Simulation summary

At the DFT-PBE level, Al4InSb5 in R3m shows a ΔE_f of -0.14 eV atom⁻¹.

According to DFT (r2SCAN), the (001) surface of Cs3HF2 in Immm (19.2 Å film) has a slab thickness d between the centres of the outermost atoms of 17.38 Å and a shortest interatomic distance of 2.883 Å.

According to MEAM (force field), FeCo2Ni in P4/mmm has a VRH shear modulus G of 82.64 GPa, an E_Hill of 220.8 GPa, a C11 of 352.6 GPa, a C12 of 83.99 GPa, a C13 of 223.2 GPa and a C33 of 312.2 GPa.

At the HSE06@PBE level, the (001) surface plane of perovskite BaS3Zr in Pnma (d_slab = 10.4 Å) shows a calculated direct band gap of 2.112 eV. Experiment gives bulk BaS3Zr (Pnma) a band gap of 1.94 eV (powder).

At the vdW-DF-C09 level, AlN shows a ΔE_f of -1.72 eV atom⁻¹. In the lab, it shows a formation enthalpy of -318.6 kJ/mol (hexagonal).

At the DFT-PBE level, the (100) surface plane of HfSiTe in P4/nmm (d_slab = 5.5 Å) shows a mean NN distance of 2.703 Å, a slab thickness d between the centres of the outermost atoms of 4.421 Å and a shortest interatomic distance of 2.501 Å.

According to PBE+D3(BJ), Fe at the Ta position (Fe(Ta)) in MoS4Ta in P-6m2 (1 out of 4) (remark: doubtful) has a density of states N(E) averaged over approximately E_F ± 0.4 eV of 0.150 states/eV per atom.

According to DFT (r2SCAN), Se at the S position (Se(S)) in galena (PbS) in Fm-3m (1 out of 16) has a substitution energy E_sub of 0.06 eV.